DFT results

Task: estimate the PET-OMAD-S (machine-learned potential) result for rocksalt NiH (remark: without LO-TO splitting).
Answer: highest-frequency Γ mode without LO–TO splitting 793 cm-1

In experiments on RbO3Cl (R3m), the volume is 17.51 Å³/atom (diffraction).
Task: estimate the PBE+D3(BJ) result for RbO3Cl (space group #160).
Answer: mean atomic volume 17.9 A^3/atom

Measurements on BaAgSb (P63/mmc) find a volume of 30.99 Å³/atom (diffraction).
Q: What does GGA-PBEsol give for BaAgSb (space group #194)?
A: The mean atomic volume is 30.3 A^3/atom.

Q: What does r²SCAN give for SrAl2Ga2 (space group #164)?
A: The enthalpy of formation is -0.24 eV per atom.

Q: What does GGA-PBE give for antifluorite Rb2S (space group #225) (-0.8% biaxial strain parallel to (001)) (remark: doubtful)?
A: The m_h* (harmonic average over directions) is 3.503 m_0.

Task: estimate the GGA-PBEsol result for ceria (CeO2) (space group #225) (at 2.5 gigapascals).
Answer: wavenumber of the lowest-lying optical phonon at the Brillouin zone centre (negative if imaginary) 290.0 cm-1

Task: estimate the GGA-PBEsol result for AlScIn2N4 (space group #119).
Answer: m_h* (harmonic average over directions) 0.795 m_0

Experimentally, GaP (F-43m) has a band gap of 2.35 eV (sphalerite, 298 K).
Q: What does HSE give for zincblende GaP?
A: The calculated band-gap energy is 2.27 eV.

Q: What does GGA-PBEsol give for L11 PtCu (at 15 gigapascals)?
A: The phonon contribution to the basal-plane electrical resistivity at 300 K is 2.215 μΩ·cm, the phonon-induced electrical resistivity in the c direction at 300 K is 4.045 μΩ·cm, the electron-phonon mass enhancement parameter λ is 0.128 and the conduction-electron mean free path at 300 K is 33.24 nm.

Task: estimate the GW (G0W0@PBE) result for NaInSe2 (space group #166).
Answer: calculated minimum direct band gap 2.166 eV

Task: estimate the GGA-PBEsol result for Ta2MoN3 (space group #189).
Answer: in-plane ρλ product 13.52 10⁻¹⁶ Ω m², ρλ along the c-axis 6.877 10⁻¹⁶ Ω m², Poisson's ratio (Hill) 0.312, isotropic aggregate V_P 6.460 km/s, polycrystalline shear wave velocity 3.374 km/s and θ_D from elastic constants 505.1 K

Q: What does PET-OMAD-S (machine-learned potential) give for SnPb3Te4 (space group #221)?
A: The incompressibility is 44 GPa.

Q: What does revPBE give for NiRhAl2 (space group #123) (remark: without LO-TO splitting)?
A: The highest-frequency Γ mode without LO–TO splitting is 390 cm-1.

Task: estimate the GGA-PBEsol result for Sc2Fe (space group I4/mcm).
Answer: wavenumber of the lowest-lying optical phonon at the Brillouin zone centre (negative if imaginary) -44.03 cm-1

Task: estimate the GGA-PBEsol result for TaGa2 (space group P6/mmm).
Answer: calculated density 11.30 g/cc, avg. NN distance r_NN 2.628 angstrom, lattice parameter along the a axis 4.466 angstrom, cell parameter along the c axis 2.726 angstrom and Ga-site bond length averaged over the 3 nearest neighbours 2.578 angstrom

Task: estimate the GGA-PBEsol result for scheelite SrWO4 (space group I41/a).
Answer: mean atomic volume 14.5 A^3/atom

Task: estimate the GGA-PBEsol result for CdCS3 (space group #167).
Answer: calculated minimum direct band gap 1.413 eV

Task: estimate the GGA-PBE result for CsCl-type RhIn (space group #221).
Answer: electronic density of states near the Fermi level (within about 0.2 eV) 0.575 states/eV per atom and mean magnitude of the group velocity on the Fermi surface 3.747 10⁵ m/s

Task: estimate the GGA-PBEsol result for LiF (space group Fm-3m) (+1% biaxial strain in the (111) plane, other dimensions held) (remark: doubtful).
Answer: electron effective mass m* 0.78 m_0

Q: What does GGA-PBEsol give for CrB-type CaSi (+1.6% (001) biaxial strain, out-of-plane dimension fixed)?
A: The wavenumber of the lowest-lying optical phonon at the Brillouin zone centre (negative if imaginary) is 141.0 cm-1, the electron-phonon mass enhancement parameter λ is 0.274 and the conduction-electron mean free path at 300 K is 8.128 nm.

Task: estimate the PET-OMAD-S (machine-learned potential) result for KYTe2 (space group #166).
Answer: incompressibility 29 GPa

Q: What does GGA-PBEsol give for HfNbC2 (space group #123)?
A: The wavenumber of the lowest-lying optical phonon at the Brillouin zone centre (negative if imaginary) is 192.8 cm-1, the phonon contribution to the basal-plane electrical resistivity at 300 K is 21.28 μΩ·cm, the phonon-induced electrical resistivity in the c direction at 300 K is 14.78 μΩ·cm, the electron-phonon mass enhancement parameter λ is 0.607 and the conduction-electron mean free path at 300 K is 5.965 nm.

Q: What does GGA-PBEsol give for MoSb (space group #187)?
A: The mean atomic volume is 19.3 A^3/atom.

Q: What does TPSS give for Ti3AlGe (space group Pm-3m)?
A: The electronic density of states near the Fermi level (within about 0.2 eV) is 0.913 states/eV per atom.

Task: estimate the GGA-PBEsol result for hexagonal-diamond Ge (at 3 gigapascals).
Answer: (V − V_0)/V_0 -4.054 %

Q: What does r²SCAN give for CsNaS (space group #129) (at 0.5 gigapascals)?
A: The electron effective mass m* is 0.63 m_0.

Q: What does r²SCAN give for ScSe (space group #225) (same cell size and shape as LaSe) (remark: without LO-TO splitting)?
A: The highest-frequency Γ mode without LO–TO splitting is 71 cm-1.

Q: What does GGA-PBE give for HfSiC2 (space group #160) (same cell size and shape as TiSiC2)?
A: The calculated minimum direct band gap is 1.238 eV.

Task: estimate the GGA-PBEsol result for fluorite CdF2 (space group #225).
Answer: wavenumber of the lowest-lying optical phonon at the Brillouin zone centre (negative if imaginary) 218.0 cm-1

Task: estimate the GGA-PBEsol result for CuAu-ordered Ga0.5Al0.5N (space group #115) (+1% (001) biaxial strain, out-of-plane dimension fixed).
Answer: strain energy E_s 2.452 meV/atom

Experiment gives Li2O (Fm-3m) at ambient pressure a Young's modulus of 140 GPa (ceramic), a C11 of 216 GPa and a C12 of 25 GPa.
Q: What does DFT-LDA give for Li2O (space group #225) (at 10 gigapascals)?
A: The m_h* (harmonic average over directions) is 1.313 m_0, the G_H is 94.32 GPa, the E_VRH is 228.5 GPa, the c11 is 277.3 GPa and the c12 is 59.42 GPa.

Task: estimate the GGA-PBE result for NiAs-type NiTe (space group P63/mmc).
Answer: wavenumber of the lowest-lying optical phonon at the Brillouin zone centre (negative if imaginary) 113.9 cm-1